Simulation summary

RbSiH₂ (space group C2), +1% biaxial strain parallel to (100) by MS0 → cell volume per atom 25.0 Å3/atom
BN (space group F-43m), +1.2% uniaxial strain along [001] by TM → elastic strain energy 1.801 meV atom⁻¹, applied uniaxial stress (σ > 0 for tension) 8.678 GPa
Ag₃TeO₄F (space group P4̄3m) by SevenNet-0 (machine-learned potential) → single-crystal elastic constant C11 61.69 GPa, single-crystal elastic constant C12 62.52 GPa, single-crystal elastic constant C44 -21.52 GPa
Li2ZnBrCl3 (space group Cm) by PET-OMAD-S+D3(BJ) (machine-learned potential) → bulk modulus 20 GPa
MgPtP (space group P-6m2), on the lattice of MgNiP by TM → computed bandgap energy 0.00 eV
Mg2TiO4 (space group Pbam) by rigid-ion Morse (force field) → total energy with respect to the Fd3̄m structure 40.46 meV atom⁻¹
Cs₂TiTeO₆ (space group Fm3̄m) by r²SCAN → computed smallest direct gap 1.154 eV
Na (space group Im-3m), -1.5% biaxial strain in the (111) plane by GGA-PBEsol (remark: doubtful: the k-mesh, or the interpolation on it, may be too coarse) → elastic strain energy 0.584 meV atom⁻¹
HfTa₂Mo₃C₆ (space group P4/mmm) by HSE → D(E) averaged from about 0.4 eV below to about 0.4 eV above EF 0.355 states/eV per atom
Sn₂Ge₉Pb (space group P3m1) by SevenNet-0 (machine-learned potential) → single-crystal elastic constant C44 10.81 GPa, Poisson's ratio νH in the Hill approximation 0.377, longitudinal acoustic velocity (polycrystalline average) 3.186 km/s, transverse acoustic velocity vT in polycrystalline form 1.414 km/s, Debye temperature from elastic constants 157.3 K
InSe (space group C2/m), -3% uniaxial strain along [001] by rVV10 (remark: doubtful: it relaxed to a cell whose proportions differ from the given one's by over 8%) → cell volume per atom 27.5 Å3/atom
MgCu4Sn (space group F-43m), -2% biaxial strain in the (001) plane by r²SCAN → density 7.917 g/cm^3, nearest-neighbor distance averaged over all atoms 2.562 Å, shortest bond length from Mg to its first coordination sphere 2.851 Å, largest Mg–ligand distance in the first coordination shell 3.003 Å, relative change in the (001) interplanar spacing 1.626 %
Cd₂La₂Sb₂N (space group I4/mmm) by HSE → formation energy from the elements -0.75 eV per atom
Ba₂ScTiO₆ (space group Fm3̄m), same cell size and shape as Ba₂ScSnO₆ by HISS → D(E) averaged from about 0.2 eV below to about 0.2 eV above EF 0.525 states/eV per atom
Au3Al (space group Immm) by DFT-LDA → cell volume per atom 16.2 Å3/atom
Au (space group Im3̄m) by PET-OMAD-S (machine-learned potential) → E − E_fcc 20.02 meV atom⁻¹
ordered Cd₀.₆Zn₀.₄S₀.₈Se₀.₂ (space group R3m) by DFT-LDA → average electron effective mass 0.12 m_0
Ni2Au (space group I4/mmm) by AM05 → formation energy from the elements 0.10 eV per atom
primitive-mixed CuAu Cu₂ZnSnS₄ by GGA-PBEsol → cell volume per atom 19.4 Å3/atom; vs expt.: Cu2ZnSnS4 (I-4): volume = 20.02 Å³/atom (293 K, diffraction)
Lu₂PtAg (space group P4/mmm) by PET-OMat-S (machine-learned potential) (remark: without LO-TO splitting) → highest-frequency Γ mode without LO–TO splitting 131 cm⁻¹
SrCd₃S₄ (space group P4/mmm) by HSE → computed bandgap energy 1.07 eV
ScCuSe₂ (space group P4̄2₁m) by MACE-MPA-0 (machine-learned potential) → Hill shear modulus 31.55 GPa, E_VRH 81.12 GPa, single-crystal elastic constant C11 101.4 GPa, single-crystal elastic constant C12 44.40 GPa, single-crystal elastic constant C13 48.73 GPa, single-crystal elastic constant C33 82.84 GPa
BaLu2O3 (space group P-3m1) by r²SCAN → single-crystal elastic constant C33 148.1 GPa, single-crystal elastic constant C44 65.51 GPa, Poisson's ratio νH in the Hill approximation 0.185, longitudinal acoustic velocity (polycrystalline average) 4.140 km/s, transverse acoustic velocity vT in polycrystalline form 2.575 km/s, Debye temperature from elastic constants 339.3 K
tetragonal rutile SnO₂, +3.6% biaxial strain parallel to (110) by rigid-ion Morse (force field) → cell volume per atom 12.7 Å3/atom; vs expt.: unstrained SnO2 (P42/mnm): volume = 11.92 Å³/atom (diffraction)
CdAlInSeTe₃ (space group P1) by r2SCAN+D3(BJ)-ATM → cell volume per atom 32.1 Å3/atom
BaSrMgMoO₆ (space group F4̄3m) by HSE (remark: doubtful) → hole eff. mass (directional harmonic avg.) 1.452 m_0
PbB₂SnO₆ (space group R3̄), under uniaxial strain of +3% in the [0001] direction, other dimensions fixed by GGA-PBEsol → lowest zone-centre optic mode frequency (negative when imaginary) 76.42 cm⁻¹, mean clamped-ion dielectric constant 4.031, direction-averaged n(0) 2.008, optical birefringence (extraordinary minus ordinary) -0.089
CaSc₂Au₃ (space group P4/mmm) by SCAN+rVV10 → formation energy from the elements -1.04 eV per atom
CsRb2WO3F3 (space group R3) by GGA-PBEsol → single-crystal elastic constant C44 16.96 GPa, highest phonon frequency at q = 0 for the cell used in the calculation 897.9 cm⁻¹, excess enthalpy over a mechanical mixture of R3 Rb₃WO₃F₃ and R3 Cs₃WO₃F₃ -7.420 meV atom⁻¹, Poisson's ratio νH in the Hill approximation 0.322, longitudinal acoustic velocity (polycrystalline average) 3.203 km/s, transverse acoustic velocity vT in polycrystalline form 1.641 km/s
Ba₂Pd (space group I4/mmm), same cell size and shape as Sr₂Pd by r²SCAN → lowest zone-centre optic mode frequency (negative when imaginary) 39.06 cm⁻¹
SnGe4C (space group P3m1) by GGA-PBEsol → bulk modulus 69 GPa
YRhAu2 (space group I4/mmm) by BEEF-vdW → cell volume per atom 19.0 Å3/atom